body-centered cubic V | GGA-PBEsol | cell volume per atom 13.0 A^3/atom [experimental value: volume = 13.88 Å³/atom (diffraction)]
LiZnF3 (space group Pm-3m) | GGA-PBEsol | frequency of the lowest Γ-point optical mode (negative values denote imaginary frequencies) -231.6 cm⁻¹